First-principles data

hexagonal ordered Fe3Sb1.5As0.5 (P63/m, #176) | r2SCAN meta-GGA | average volume per atom 17.4 A^3/atom
orthorhombic Y2ThPt intermetallic (Pnma, #62) | r2SCAN meta-GGA | mass density 8.70 g/cc | cohesive energy 5.66 eV/atom | N(E_F) 1.056 per eV per atom
tetragonal TaMoO4 (tantalum molybdenum oxide) (P-421m, #113) | HSE06 hybrid DFT | magnetic moment 0.00 μ_B/atom
trigonal NiTcSbO7 (P-3, #147) | r²SCAN+U+rVV10 | bulk modulus 59 GPa
GdCd7Zn8AsTe7Se8 (Cm) | r²SCAN+rVV10 | E_form -0.68 eV/atom
orthorhombic La2SnO (lanthanum tin oxide) (Cmcm, #63), (150) face | r2SCAN meta-GGA | work function φ 2.81 eV
AgPt4Te4 (P-3m1) | r²SCAN+D4 | mass density 11.58 g/cc | E_compound − E_competing phases 69 meV atom⁻¹ | N(E_F) 0.35 per eV per atom
tetragonal Cu3Hg2Al2 intermetallic (I4/mmm, #139) | r2SCAN meta-GGA | average volume per atom 15.8 A^3/atom
triclinic Na2Co5O10 (sodium cobalt oxide) (P1, #1) | r²SCAN+U+rVV10 | average volume per atom 11.0 A^3/atom
cubic Cu4Pd12S7 (copper palladium sulfide) (I-43m, #217) | r2SCAN meta-GGA | shear elastic modulus 44 GPa | Young modulus 120 GPa
rhombohedral Ca3Pb3Bi6Te16 (calcium lead bismuth telluride) (R-3m, #166), (0001) face | r2SCAN meta-GGA | work function φ 5.87 eV
triclinic CdIn32Sn8S31 (cadmium indium tin sulfide) (P1, #1) | HSEsol | theoretical energy band gap 1.20 eV
triclinic La6NpTa17O54 (lanthanum neptunium tantalum oxide) (P-1, #2) | r2SCAN meta-GGA | magnetic moment 0.00 μ_B/atom
BaCu3Ni3Mn(P2O7)4 (P2) | r²SCAN+U | E_form -2.16 eV/atom
CaAs2O6 (P-31m), (10-11) surface | r²SCAN+rVV10 | depth of the valence band maximum below the vacuum level in semilocal DFT 8.26 eV | electron affinity (semilocal DFT) 3.75 eV
orthorhombic Cs2CrO4 (cesium chromium oxide) (Pnma, #62), (001) face, no spin | r2SCAN meta-GGA | surface energy per unit area 0.20 J m⁻²
orthorhombic Cs2ZnTiTe4 (cesium zinc titanium telluride) (Fddd, #70) | r2SCAN meta-GGA | bulk modulus 13 GPa
tetragonal Tl4MoO5 (thallium molybdenum oxide) (I-4, #82), (100) face | r2SCAN meta-GGA | surface energy per unit area 0.22 J m⁻²
rhombohedral CaW6O12 (calcium tungsten oxide) (R-3, #148) | r2SCAN meta-GGA | average volume per atom 12.5 A^3/atom
(001) monoclinic Rb7Ce3EuGdS12 surface (P2, #3) | r²SCAN+rVV10 | surface energy per unit area 0.56 J m⁻²
orthorhombic K2Si2O5 (Ibam, #72) | r2SCAN meta-GGA | average volume per atom 16.5 A^3/atom [lab value: K2Si2O5 (Cc): volume = 15.15 Å³/atom (150 K, diffraction)]
monoclinic Lu2PtGe6 (lutetium platinum germanide) (C2/m, #12) | r2SCAN meta-GGA | mass density 9.40 g/cc | E_compound − E_competing phases 17 meV atom⁻¹ | cohesive energy 4.74 eV/atom | N(E_F) 0.18 per eV per atom
tetragonal ordered FeTiTe0.5Se0.5 (P-4m2, #115) | r²SCAN+rVV10 | magnetic moment 0.00 μ_B/atom
triclinic Bi12AuTa3O28 (bismuth gold tantalum oxide) (P1, #1) | HSE06 hybrid DFT | average volume per atom 15.5 A^3/atom